Compound  Space group  Method  Result  experimental value
Pr₂Fe₂O₃S₂  I4/mmm, #139  DFT (r2SCAN)  atomic volume 16.0 Å^3/atom  -
MnCl₂  P-31m, #162  DFT (r2SCAN)  maximum on-site magnetic moment 4.43 μB; magnetization 0.30 T; energetic preference for ferromagnetism over the lowest-lying alternative ordering -54 meV per magnetic atom  -
FePO₄  C222₁, #20  r2SCAN+U  atomic volume 15.4 Å^3/atom  FePO4 (P3121): volume 13.66 Å³/atom (293 K, diffraction)
Ba₆Zn₅Ga₅Si₂  P-6m2, #187  DFT (r2SCAN)  density ρ 5.13 g/cm³; energy relative to the most stable decomposition products 49 meV atom⁻¹; E_coh per atom 2.81 eV per atom; DOS at EF 0.65 per eV per atom  -